{"compound": "antifluorite K2O", "space_group": "Fm-3m", "method": "r2SCAN+D3", "volume [A^3/atom]": 20.9, "experiment": "volume 22.22 Å³/atom (diffraction)"}
{"compound": "tetragonal BaC2", "space_group": "I4/mmm", "method": "optB86b-vdW", "volume [A^3/atom]": 22.5}
{"compound": "LiYF4", "space_group": "I41/a", "method": "r2SCAN+rVV10", "G (polycrystalline average) [GPa]": 33.1, "tensile modulus (isotropic) [GPa]": 88.5, "isotropic Poisson's ratio": 0.337, "elastic modulus C11 [GPa]": 129, "elastic modulus C12 [GPa]": 60.5, "elastic modulus C13 [GPa]": 67.8, "experiment": "shear modulus 32 GPa, Young's modulus 75 GPa (tetragonal, single crystal, 300 K), Poisson's ratio 0.32, C11 121 GPa (tetragonal, single crystal, 298 K), C12 60.9 GPa (single crystal), C13 52.6 GPa (ultrasonic)"}
{"compound": "diamond cubic Sn", "method": "r2SCAN0", "calculated Eg^dir [eV]": 0.52, "experiment": "band gap 0.0 eV (α, 300 K)"}